tetragonal rubidium lithium selenide (RbLiSe) (P4/nmm)
functional: PBEsol
atomic volume: 25.8 Å^3/atom

HgHF (P4/nmm)
functional: SevenNet-l3i5 (machine-learned potential)
atomic volume: 12.3 Å^3/atom

orthorhombic ordered In₀.₅Ga₀.₅P₀.₅Sb₀.₅ (P222₁)
functional: optPBE-vdW
atomic volume: 28.5 Å^3/atom

orthorhombic GaAlNSb (Pmc2₁)
functional: PBEsol
atomic volume: 18.2 Å^3/atom

hexagonal Au-Zn compound Au₅Zn (P6̄2m)
functional: r2SCAN
atomic volume: 17.2 Å^3/atom

triclinic MgGaInSe₂STe (P1)
functional: PBEsol
atomic volume: 27.1 Å^3/atom

monoclinic V-Au compound VAu₂ (C2/m)
functional: PET-OMat-S (machine-learned potential)
atomic volume: 16.3 Å^3/atom
measured: VAu2 (Cmcm): volume 15.93 Å³/atom (diffraction)

rhombohedral calcium wolframate (CaWO₄) (R3̄m)
functional: PBEsol+U
atomic volume: 11.1 Å^3/atom
measured: CaWO4 (I41/a): volume 13.02 Å³/atom (298 K, diffraction)

hexagonal Fe₆BSi₂ (P6̄2m), biaxial ε∥ = +1.5%, (0001) plane
functional: PBEsol
atomic volume: 10.5 Å^3/atom

In2SnSe3 (P21/m)
functional: rev-vdW-DF2
atomic volume: 26.6 Å^3/atom

Nb3Mo13 (Amm2), -2.4% biaxial strain in the (001) plane
functional: HSE06
atomic volume: 15.4 Å^3/atom

Cs2AuBi (Cmcm)
functional: WC
atomic volume: 41.1 Å^3/atom

trirutile Ta₂VO₆, biaxial ε∥ = +2%, (100) plane
functional: MACE-MPA-0 (machine-learned potential)
remark: not the ground state
atomic volume: 12.2 Å^3/atom
measured: unstrained Ta2VO6 (P42/mnm): volume 11.05 Å³/atom (diffraction)

tetragonal niobium(IV) selenide (NbSe₂) (I4₁/a)
functional: vdW-DF3-opt2
atomic volume: 23.4 Å^3/atom
measured: NbSe2 (P-6m2): volume 22.24 Å³/atom (diffraction)

tetragonal ordered In₀.₆Ga₀.₄Sb (I4̄m2)
functional: MS1
atomic volume: 32.6 Å^3/atom

orthorhombic indium monobromide (InBr) (Cmcm), biaxial ε∥ = -4.5%, (010) plane
functional: r2SCAN
atomic volume: 31.0 Å^3/atom
measured: unstrained InBr (Cmcm): volume 32.67 Å³/atom (diffraction)

p-chloranil (C₆Cl₄O₂), biaxial ε∥ = -1.5%, (001) plane
functional: rVV10
atomic volume: 16.1 Å^3/atom
measured: unstrained C6Cl4O2 (P21/c): volume 16.71 Å³/atom (123 K, diffraction)

PtFe6Ni7 (P4/mmm)
functional: EAM (force field)
atomic volume: 11.5 Å^3/atom

rhombohedral barium osmium fluoride (BaOsF₆) (R3̄)
functional: SevenNet-l3i5 (machine-learned potential)
atomic volume: 15.0 Å^3/atom

tetragonal Zr-Ti-Mo-Pd compound ZrTiMoPd (P4mm)
functional: optB88-vdW
atomic volume: 17.2 Å^3/atom

SbAlO3 (Cm)
functional: OFR2
atomic volume: 11.8 Å^3/atom

HAlS2 (Pmn21)
functional: r²SCAN+D3(BJ)
atomic volume: 16.0 Å^3/atom

orthorhombic La-Ni compound La₂Ni₃ (Cmce), uniaxially strained by +2% along [001]
functional: LDA
atomic volume: 17.9 Å^3/atom
measured: unstrained La2Ni3 (Cmce): volume 19.68 Å³/atom (diffraction)

cubic Pu-Ni compound PuNi₃ (Pm3̄m)
functional: r2SCAN
atomic volume: 13.9 Å^3/atom
measured: PuNi3 (R-3m): volume 14.64 Å³/atom (diffraction)